Computed values

Calculations on B2 ZrRu [Pm-3m] (P = 2 GPa) with WC yield a volume of 16.8 Å³/atom. In the lab, ZrRu (Pm-3m) at ambient pressure shows a volume of 17.16 Å³/atom (diffraction).
With LDA, we obtain for TaHfSe4 [P2/m] a volume of 21.7 Å³/atom.
With PBEsol, we obtain for HgCdSeTe [Amm2] a volume of 26.5 Å³/atom.
With PET-MAD-S 1.6 (machine-learned potential), we obtain for Pb2ZrNbO6 [P4/mmm] a volume of 13.8 Å³/atom.
With PBEsol, we obtain for LaAl2GaO6 [R3] a volume of 10.4 Å³/atom.
With PBEsol, we obtain for Hg2PCl [R3m] a volume of 27.8 Å³/atom.
Calculations on HfPtS4 [P2/m] (-3.6% equibiaxial strain in (100)) with SevenNet-0+D3(BJ) (machine-learned potential) yield a volume of 18.3 Å³/atom.
Calculations on antiperovskite Sc3AlC with r2SCAN yield a volume of 18.3 Å³/atom.
With rev-vdW-DF2, we obtain for bcc Fe [Im-3m] a volume of 11.1 Å³/atom. In experiments on it, the volume is 11.70 Å³/atom (8 K, diffraction).
Calculations on In6PAs5 [P3m1] (-2.4% equibiaxial strain in (0001)) with r2SCAN+D3(BJ)-ATM yield a volume of 26.8 Å³/atom.
With rVV10, we obtain for WSnSe4 [P3m1] a volume of 24.7 Å³/atom.
Calculations on HfNbTi2O8 [Cmm2] (uniaxial strain ∥ [100]: +1%) with PBEsol yield a volume of 11.3 Å³/atom.
Calculations on Sc2AlP3 [P-6m2] (P = 2.5 GPa) with PBEsol yield a volume of 17.4 Å³/atom.
With PBEsol, we obtain for SrCaSn2O6 [Fm-3m] (P = 5 GPa) a volume of 12.8 Å³/atom.
With PBE, we obtain for Ge2SiC [Cm] a volume of 17.1 Å³/atom.
Calculations on γ-GaSe [R3m] with PET-MAD-S 1.6+D3(BJ) (machine-learned potential) yield a volume of 24.4 Å³/atom. When GaSe (P63/mmc) is measured, the volume is 24.24 Å³/atom (diffraction).